compound & symmetry & case & method & remark & formation energy per atom [eV per atom] & measured \\
\hline
La2PtGa & P4/mmm & - & WC & - & -0.76 & - \\
BaAu2P2 & I4/mmm & - & PET-OMAD-S (machine-learned potential) & - & -0.50 & - \\
W2Ni & I4/mcm & - & revTPSS & doubtful: it includes the strain energy of another functional's geometry & 0.08 & - \\
Pd4Al7In & P-43m & - & TM & - & -0.43 & - \\
ScTi & P-3m1 & 4 + 4 superlattice & r2SCAN & doubtful & 0.06 & - \\
MgZn2In2Se6 & P1 & - & r2SCAN & - & -0.88 & - \\
Ta3Mo2WB6 & C2 & - & MACE-MPA-0 (machine-learned potential) & - & -0.66 & - \\
ordered Cd0.75Zn0.25Te0.75S0.25 & Pmm2 & - & PBEsol & - & -0.42 & - \\
RbLiCd3O4 & Cm & - & r2SCAN & - & -1.38 & - \\
TeO2 (tellurium dioxide) & Ima2 & - & LDA & doubtful: it includes the strain energy of another functional's geometry & -1.31 & TeO2 (P41212): formation enthalpy -322.7 kJ/mol \\
Y3LiAl2 & P4/mmm & - & HSE06 & - & -0.34 & - \\
AgCd2GaS4 & I-42m & - & MACE-MPA-0 (machine-learned potential) & - & -0.59 & - \\
Al2NP & Pmc2_1 & - & r2SCAN & - & -1.01 & - \\
MgFeO4 & Pnc2 & - & PBEsol & - & -1.42 & - \\
YAg2GaSi & Cmcm & - & MACE-MPA-0 (machine-learned potential) & - & -0.39 & - \\
Ba5Sb2OTe & P4/mmm & - & PBEsol & - & -1.59 & - \\
Cu2InBTe3Se & P1 & - & r2SCAN+SOC & doubtful: it includes the strain energy of another functional's geometry & -0.14 & - \\
CaAu2SiSTe3 & Cm & - & PBEsol & - & -0.44 & - \\
TiPtAg & I4mm & - & RPA@PBEsol & doubtful: it includes the strain energy of another functional's geometry & -0.53 & - \\
Cd2Hg5Te7 & R3m & - & r2SCAN & - & -0.30 & - \\
Co2Mn3O8 & P6_3mc & - & r2SCAN & not the ground state; doubtful: the cell isn't fully relaxed & -1.78 & - \\
Pt2B & Fm-3m & - & PBEsol & - & -0.23 & - \\
TaV3Ga4 & Cm & - & PBEsol & - & -0.19 & - \\
NbNi6Ga & P-6m2 & - & SCAN+rVV10 & doubtful: it includes the strain energy of another functional's geometry & -0.23 & - \\